{"compound": "Al1 Ca2 Rh2", "space_group": "C2/c", "method": "DFT-r2SCAN", "second-order elastic constant C44 [GPa]": 32.9, "second-order elastic constant C55 [GPa]": 36.9, "second-order elastic constant C66 [GPa]": 36.9, "second-order elastic constant C15 [GPa]": -16.9, "second-order elastic constant C25 [GPa]": 0.4, "second-order elastic constant C35 [GPa]": -2.4}
{"compound": "As2 Bi1 Sc6 Se3", "space_group": "C2/m", "method": "DFT-r2SCAN", "second-order elastic constant C46 [GPa]": -8.6}
{"compound": "H7 K2 Mo1", "space_group": "C2/c", "method": "DFT-r2SCAN", "second-order elastic constant C46 [GPa]": -2.5}
{"compound": "cuprite (cuprous oxide)", "method": "DFT-r2SCAN", "second-order elastic constant C11 [GPa]": 139, "second-order elastic constant C12 [GPa]": 121, "second-order elastic constant C44 [GPa]": 6.6, "lab value": "C11 = 121 GPa (cuprite, simple cubic, quoted earlier experiment), C12 = 105 GPa (cuprite, simple cubic, quoted earlier experiment), C44 = 13.6 GPa (cuprite, 293 K)"}
{"compound": "Ti5Mn7", "space_group": "P-3m1", "method": "DFT-r2SCAN", "second-order elastic constant C11 [GPa]": 172, "second-order elastic constant C12 [GPa]": 7.4, "second-order elastic constant C13 [GPa]": 5.6, "second-order elastic constant C33 [GPa]": 182, "second-order elastic constant C44 [GPa]": 51.9, "second-order elastic constant C14 [GPa]": -6.7}
{"compound": "NaNdTiO4", "space_group": "P4/nmm", "method": "DFT-r2SCAN", "second-order elastic constant C11 [GPa]": 225, "second-order elastic constant C12 [GPa]": 61.1, "second-order elastic constant C13 [GPa]": 99.9, "second-order elastic constant C33 [GPa]": 161, "second-order elastic constant C44 [GPa]": 53.2, "second-order elastic constant C66 [GPa]": 77.7}
{"compound": "Al2 Ni1", "space_group": "I4/mmm", "method": "DFT-r2SCAN", "second-order elastic constant C11 [GPa]": 223, "second-order elastic constant C12 [GPa]": 70.7, "second-order elastic constant C13 [GPa]": 69.7, "second-order elastic constant C33 [GPa]": 255, "second-order elastic constant C44 [GPa]": 80.2, "second-order elastic constant C66 [GPa]": 66.0}
{"compound": "Be1 Ge1 Na2 O4", "space_group": "P2_1/c", "method": "DFT-r2SCAN", "second-order elastic constant C11 [GPa]": 183, "second-order elastic constant C12 [GPa]": 64.5, "second-order elastic constant C13 [GPa]": 69.2, "second-order elastic constant C22 [GPa]": 122, "second-order elastic constant C23 [GPa]": 40.9, "second-order elastic constant C33 [GPa]": 130}
{"compound": "Fe2 Mn3 O24 P6 V1", "space_group": "P1", "method": "r²SCAN+U", "second-order elastic constant C24 [GPa]": 0.1, "second-order elastic constant C25 [GPa]": 13.7, "second-order elastic constant C26 [GPa]": 0.3, "second-order elastic constant C34 [GPa]": 0.9, "second-order elastic constant C35 [GPa]": 16.3, "second-order elastic constant C36 [GPa]": -0.7}
{"compound": "Al4 Hf3 Pd2", "space_group": "C2/m", "method": "DFT-r2SCAN", "second-order elastic constant C46 [GPa]": 2.0}
{"compound": "La3 P2 Pt4", "space_group": "C2/m", "method": "DFT-r2SCAN", "second-order elastic constant C11 [GPa]": 156, "second-order elastic constant C12 [GPa]": 104, "second-order elastic constant C13 [GPa]": 92.2, "second-order elastic constant C22 [GPa]": 203, "second-order elastic constant C23 [GPa]": 105, "second-order elastic constant C33 [GPa]": 163}
{"compound": "La3Ni2Sn4", "space_group": "C2/m", "method": "DFT-r2SCAN", "second-order elastic constant C44 [GPa]": 35.8, "second-order elastic constant C55 [GPa]": 17.2, "second-order elastic constant C66 [GPa]": 51.4, "second-order elastic constant C15 [GPa]": 5.6, "second-order elastic constant C25 [GPa]": 11.7, "second-order elastic constant C35 [GPa]": -9.0}
{"compound": "CuAgAu", "space_group": "C2/m", "method": "DFT-r2SCAN", "second-order elastic constant C44 [GPa]": 41.1, "second-order elastic constant C55 [GPa]": 42.1, "second-order elastic constant C66 [GPa]": 31.2, "second-order elastic constant C15 [GPa]": -10.1, "second-order elastic constant C25 [GPa]": -6.8, "second-order elastic constant C35 [GPa]": 22.5}
{"compound": "Ag1 In1 S3 Ti1", "space_group": "Cmcm", "method": "DFT-r2SCAN", "second-order elastic constant C11 [GPa]": 110, "second-order elastic constant C12 [GPa]": 29.8, "second-order elastic constant C13 [GPa]": 30.0, "second-order elastic constant C22 [GPa]": 65.9, "second-order elastic constant C23 [GPa]": 55.7, "second-order elastic constant C33 [GPa]": 144}
{"compound": "magnesium telluromolybdate (MgMoTeO6)", "space_group": "P2_12_12", "method": "r²SCAN+rVV10", "second-order elastic constant C44 [GPa]": 18.7, "second-order elastic constant C55 [GPa]": 29.1, "second-order elastic constant C66 [GPa]": 53.9}
{"compound": "Ca1 Ge3", "space_group": "I4/mmm", "method": "DFT-r2SCAN", "second-order elastic constant C11 [GPa]": 114, "second-order elastic constant C12 [GPa]": 23.6, "second-order elastic constant C13 [GPa]": 30.2, "second-order elastic constant C33 [GPa]": 97.4, "second-order elastic constant C44 [GPa]": 27.6, "second-order elastic constant C66 [GPa]": 34.0}
{"compound": "Pd1 Ti2 Zn1", "space_group": "I4/mmm", "method": "DFT-r2SCAN", "second-order elastic constant C11 [GPa]": 151, "second-order elastic constant C12 [GPa]": 120, "second-order elastic constant C13 [GPa]": 120, "second-order elastic constant C33 [GPa]": 191, "second-order elastic constant C44 [GPa]": 79.4, "second-order elastic constant C66 [GPa]": 60.6}
{"compound": "Sr2Cu2S3", "space_group": "C2/m", "method": "DFT-r2SCAN", "second-order elastic constant C44 [GPa]": 48.1, "second-order elastic constant C55 [GPa]": 30.5, "second-order elastic constant C66 [GPa]": 0.8, "second-order elastic constant C15 [GPa]": -0.6, "second-order elastic constant C25 [GPa]": -2.5, "second-order elastic constant C35 [GPa]": -5.9}
{"compound": "Co1 Rh5 Y6", "space_group": "Cmmm", "method": "DFT-r2SCAN", "second-order elastic constant C11 [GPa]": 162, "second-order elastic constant C12 [GPa]": 79.3, "second-order elastic constant C13 [GPa]": 80.1, "second-order elastic constant C22 [GPa]": 162, "second-order elastic constant C23 [GPa]": 80.3, "second-order elastic constant C33 [GPa]": 170}
{"compound": "Ti5TaAl2", "space_group": "Pbam", "method": "DFT-r2SCAN", "second-order elastic constant C44 [GPa]": 110, "second-order elastic constant C55 [GPa]": 111, "second-order elastic constant C66 [GPa]": 31.4}
{"compound": "Ga1 Mg1 Sr1", "space_group": "C2/m", "method": "DFT-r2SCAN", "second-order elastic constant C11 [GPa]": 49.7, "second-order elastic constant C12 [GPa]": 25.1, "second-order elastic constant C13 [GPa]": 18.2, "second-order elastic constant C22 [GPa]": 70.7, "second-order elastic constant C23 [GPa]": 22.7, "second-order elastic constant C33 [GPa]": 52.9}
{"compound": "B1 Ba1 F6 In1", "space_group": "P1", "method": "DFT-r2SCAN", "second-order elastic constant C11 [GPa]": 52.7, "second-order elastic constant C12 [GPa]": 25.2, "second-order elastic constant C13 [GPa]": 17.9, "second-order elastic constant C22 [GPa]": 45.8, "second-order elastic constant C23 [GPa]": 19.9, "second-order elastic constant C33 [GPa]": 21.5}
{"compound": "VCr2Si", "space_group": "Ama2", "method": "DFT-r2SCAN", "second-order elastic constant C44 [GPa]": 164, "second-order elastic constant C55 [GPa]": 144, "second-order elastic constant C66 [GPa]": 145}
{"compound": "AgSnGeS4", "space_group": "Imma", "method": "DFT-r2SCAN", "second-order elastic constant C44 [GPa]": 33.3, "second-order elastic constant C55 [GPa]": 7.9, "second-order elastic constant C66 [GPa]": 8.1}
{"compound": "Cs2 Ge1 Se4", "space_group": "C2/m", "method": "r²SCAN+rVV10", "second-order elastic constant C11 [GPa]": 33.9, "second-order elastic constant C12 [GPa]": 7.1, "second-order elastic constant C13 [GPa]": 11.9, "second-order elastic constant C22 [GPa]": 33.3, "second-order elastic constant C23 [GPa]": 6.3, "second-order elastic constant C33 [GPa]": 30.1}
{"compound": "Al1 C1 Nb1 Ti1", "space_group": "P-6m2", "method": "DFT-r2SCAN", "second-order elastic constant C11 [GPa]": 337, "second-order elastic constant C12 [GPa]": 90.0, "second-order elastic constant C13 [GPa]": 93.9, "second-order elastic constant C33 [GPa]": 294, "second-order elastic constant C44 [GPa]": 133}
{"compound": "NaTl2MoF6", "space_group": "Fm-3m", "method": "r²SCAN+U", "second-order elastic constant C11 [GPa]": 93.6, "second-order elastic constant C12 [GPa]": 28.0, "second-order elastic constant C44 [GPa]": 17.7}
{"compound": "Al6 Cu1 Ga2", "space_group": "Immm", "method": "DFT-r2SCAN", "second-order elastic constant C44 [GPa]": 24.9, "second-order elastic constant C55 [GPa]": 20.6, "second-order elastic constant C66 [GPa]": 31.1}
{"compound": "Fe1 N2 Zr4", "space_group": "Cmcm", "method": "DFT-r2SCAN", "second-order elastic constant C44 [GPa]": 94.3, "second-order elastic constant C55 [GPa]": 118, "second-order elastic constant C66 [GPa]": 120}
{"compound": "B2 Co1 Fe1 Hf1", "space_group": "I-4m2", "method": "DFT-r2SCAN", "second-order elastic constant C11 [GPa]": 366, "second-order elastic constant C12 [GPa]": 203, "second-order elastic constant C13 [GPa]": 106, "second-order elastic constant C33 [GPa]": 397, "second-order elastic constant C44 [GPa]": 170, "second-order elastic constant C66 [GPa]": 184}
{"compound": "B4 Cr1 V3", "space_group": "Pmm2", "method": "DFT-r2SCAN", "second-order elastic constant C11 [GPa]": 648, "second-order elastic constant C12 [GPa]": 163, "second-order elastic constant C13 [GPa]": 94.6, "second-order elastic constant C22 [GPa]": 535, "second-order elastic constant C23 [GPa]": 145, "second-order elastic constant C33 [GPa]": 675}
{"compound": "BaGa4Se7", "space_group": "Pc", "method": "r²SCAN+rVV10", "second-order elastic constant C46 [GPa]": 0.1}